Li3GaF6 (C2/c): calculated and measured properties

Volume. Calculations give 10 Å³/atom with DFT (r2SCAN). Experiment gives 10.22 Å³/atom (293 K, diffraction).